[GAM] pyrite-type PbO2, [111] axis strained uniaxially by +3%: volume = 14.0 Å³ per atom [experiment: unstrained PbO2 (P42/mnm): volume 13.88 Å³/atom (diffraction)]
[PBEsol] ordered Cs2Rb2Zn0.5Hg0.5Bi2 [C2/m, No. 12], under 1.5 GPa: volume = 46.5 Å³ per atom
[PBEsol] TaMo2N3 [R32]: volume = 10.2 Å³ per atom
[HSE06] ordered AlAs0.8Sb0.2 [Imm2, No. 44], +2.4% isotropic strain within the (001) plane: volume = 24.6 Å³ per atom
[PET-OMAD-S (machine-learned potential)] As3 Na1 Zn4 [R-3m, No. 166]: volume = 19.9 Å³ per atom [experiment: volume 20.61 Å³/atom (200 K, diffraction)]
[PBEsol] Cu1 Pt1 [Pmma, No. 51]: volume = 13.2 Å³ per atom
[PET-OMAD-S (machine-learned potential)] Hg5 Se3 Te4 Zn2 [R3m, No. 160]: volume = 30.2 Å³ per atom
[PBEsol] Ag1 Cd3 Cu1 Y3 Zn1 [P-6, No. 174]: volume = 21.0 Å³ per atom